DFT results

* SnGeO4 (I4_1md), -1.5% biaxial strain in the (001) plane: PBEsol a-axis length 6.429 Å, cell length c 6.168 Å, mass per unit volume 6.652 g/cm^3, mean nearest-neighbour distance 1.910 Å, minimum first-shell distance around Sn 1.997 Å, maximum first-shell bond length around tin 2.069 Å
* cubic BaZrO3 (Pm-3m): HSE06@PBE theoretical minimum direct band gap 5.291 eV; vs experimental value: smallest direct gap 5.3 eV (cubic perovskite, Γ-Γ)
* L12 PdCu3, +2% biaxial strain in the (111) plane: MEAM (force field) volume 12.3 Å³ per atom; vs experimental value: unstrained PdCu3 (Pm-3m): volume 12.56 Å³/atom (diffraction)
* tetragonal BaTiO3 (P4mm), +2.4% biaxial strain in the (100) plane: PBEsol (remark: without LO-TO splitting) highest-frequency Γ mode without LO–TO splitting 555 cm⁻¹; vs experimental value: unstrained BaTiO3 (P4mm): highest zone-centre phonon 519 cm⁻¹ (polycrystal, Raman)
* BiSbSe3 (R3m): MACE-MPA-0 (machine-learned potential) (remark: doubtful: it includes the strain energy of another functional's geometry) E_f -0.32 eV/atom
* GaAlB2N4 (Amm2), +2% uniaxial strain along [100]: SevenNet-l3i5+D3(BJ) (machine-learned potential) volume 8.4 Å³ per atom
* K5RbS6 (Amm2), -4.5% biaxial strain in the (100) plane, other dimensions held: PBE+D3 strain energy 23.68 meV/atom, mean in-plane stress σ_∥ (positive = tensile) -2.977 GPa
* B2 WMo, started as CsCl type: PBEsol bulk modulus B 301 GPa
* Cd6S2Se3Te (P3m1): PET-OMAD-S+D3(BJ) (machine-learned potential) volume 27.0 Å³ per atom
* trigonal Se, +2% uniaxial strain along [0001]: HSE06@PBE theoretical minimum direct band gap 0.791 eV; vs experimental value: unstrained Se (P3221): smallest direct gap 1.95 eV (at an unstated temperature)
* CdPbSSe (Pmm2): r2SCAN conduction-band effective mass 0.45 m0
* Sn2Zn2S3Se (P3m1), on the lattice of Hg2Zn2S3Se: PBE density of states N(E) averaged over approximately E_F ± 0.2 eV 0.097 states/eV per atom
* TaAsCl (R3m), +1.2% shear strain between [1-100] and [0001]: PBE+D3(BJ) theoretical band-gap energy 0.00 eV
* Co3Fe2Ni5 (P4/mmm): MEAM (force field) lowest optical-branch frequency at the BZ center (negative for an imaginary mode) 87.69 cm⁻¹
* Mg2ZrO4 (Imma), +1% uniaxial strain along [010]: MACE-MPA-0 (machine-learned potential) strain energy 0.829 meV/atom, σ_uniaxial (tensile > 0) 2.165 GPa
* LaGdO3 (P3m1), +2% biaxial strain in the (0001) plane: HSE06 theoretical band-gap energy 5.47 eV
* As, sheet: HSE06 E_vac − E_VBM 4.27 eV
* Li2TaNbO6 (R-3), +3% biaxial strain in the (0001) plane: PBE lowest optical-branch frequency at the BZ center (negative for an imaginary mode) -139.3 cm⁻¹
* FePtNi4 (P3m1), -1% biaxial strain in the (0001) plane: PBEsol volume 11.4 Å³ per atom
* Ge3Si2C3 (Pm), +2.4% biaxial strain in the (100) plane: MACE-MPA-0 (machine-learned potential) volume 14.2 Å³ per atom
* Mn2ZnS3 (Immm), +4.5% uniaxial strain along [001], other dimensions held: HSEsol (remark: not the ground state) maximum local spin moment 4.381 μ_B
* Na3MnCPO7 (P2_1/m), +2% uniaxial strain along [001], other dimensions held: PBEsol mean nearest-neighbour distance 1.701 Å, minimum first-shell distance around P 1.550 Å, maximum first-shell bond length around phosphorus 1.563 Å
* YSc2GaN4 (P1): LAK (remark: doubtful: it includes the strain energy of another functional's geometry) E_f -1.47 eV/atom
* W3S4Se2, ultrathin sheet, +1.2% biaxial strain in its plane: PBEsol strain energy 4.262 meV/atom, mean in-plane 2D stress (positive = tensile) 1.986 N/m